Computed values

## Zn2GeSiSb2As2 in C2
HSE06 results
volume: 25.1 Å^3/atom

## Cu$_{5}$Ge in R32, +2.4% biaxial strain parallel to (0001)
PBEsol results
volume: 12.2 Å^3/atom

## Ca$_{2}$MgS$_{3}$ in Immm
r2SCAN results
volume: 21.3 Å^3/atom

## Ti$_{2}$Co$_{3}$NiAl$_{6}$ in I4mm
r2SCAN results
volume: 12.9 Å^3/atom

## β-diniobium nitride in P-31m
MACE-MPA-0 (machine-learned potential) results
volume: 13.8 Å^3/atom

## magnesium gallium selenide in Fd-3m
PBEsol results
volume: 22.7 Å^3/atom

## W$_{2}$IrNi in P4/mmm
revTPSS results
volume: 13.8 Å^3/atom

## magnesium boron nitride in P4/mmm, +1.6% biaxial strain parallel to (001)
MS0 results
volume: 10.9 Å^3/atom
experiment: unstrained Mg3BN3 (P63/mmc): volume 12.46 Å³/atom (diffraction)